Simulation summary

With r²SCAN+D4, we obtain for Ag2PS3 in C2/m a volume of 20.7 Å³/atom. In experiments on Ag2PS3 (P212121), the volume is 20.21 Å³/atom (diffraction).
Calculations on LaYAl2O6 in Imm2 with HSE06 yield a volume of 10.5 Å³/atom.
With r²SCAN+rVV10, we obtain for AgTlSe in Pnma a volume of 24.1 Å³/atom. When it is measured, the volume is 25.11 Å³/atom (diffraction).
Calculations on CsAlF4 in I41/amd with PBE yield a volume of 24.0 Å³/atom. In experiments on CsAlF4 (P-62m), the volume is 16.12 Å³/atom (diffraction).
With r2SCAN, we obtain for Hf3SnN in Cmcm a volume of 17.6 Å³/atom.
With r²SCAN+D4, we obtain for POCl3 in Pnma a volume of 24.2 Å³/atom.
With r²SCAN+U, we obtain for CoNiCs2O4 in Cmc2_1 a volume of 19.1 Å³/atom.
Calculations on Y2BiAs in I41/amd with r2SCAN yield a volume of 28.2 Å³/atom.
Calculations on InNaF4 in Cmmm with HSE06 yield a volume of 14.7 Å³/atom.
Calculations on Ca4OCl6 in R3 with PBE yield a volume of 25.8 Å³/atom.
Calculations on CoAcO3 in Pm-3m with r2SCAN yield a volume of 11.9 Å³/atom.
With r2SCAN, we obtain for BiZnBaSb in I4/mmm a volume of 31.4 Å³/atom.
With r2SCAN, we obtain for Rh3Ni2Hf3B in P-62m a volume of 14.1 Å³/atom.
Calculations on V2SiO7 in C2 with PBE yield a volume of 28.4 Å³/atom.
With PBE, we obtain for Be4CoB in F-43m a volume of 7.5 Å³/atom.
Calculations on Be2HBO3F2 in P2 with HSE06 yield a volume of 10.5 Å³/atom.
Calculations on Mn3La2O9 in P-3m1 with r2SCAN yield a volume of 11.4 Å³/atom.
With PBE, we obtain for Ni4HfB4 in P4_2/nmc a volume of 9.5 Å³/atom.
Calculations on NiLi2O2F in Immm with r²SCAN+U yield a volume of 8.4 Å³/atom.
Calculations on GeS2 in Pna21 with r2SCAN yield a volume of 24.0 Å³/atom. When GeS2 (I-42d) is measured, the volume is 22.88 Å³/atom (diffraction).
With r²SCAN+U+rVV10, we obtain for Mn2NiCl6 in P2/m a volume of 21.1 Å³/atom.
Calculations on PbAuGd in F-43m with r2SCAN yield a volume of 26.7 Å³/atom. Experiment gives it a volume of 25.91 Å³/atom (diffraction).
With PBE, we obtain for AgAuZn2 in Fm-3m a volume of 16.1 Å³/atom. When it is measured, the volume is 15.60 Å³/atom (diffraction).
Calculations on PtCa2H5 in Cmmm with r2SCAN yield a volume of 11.4 Å³/atom.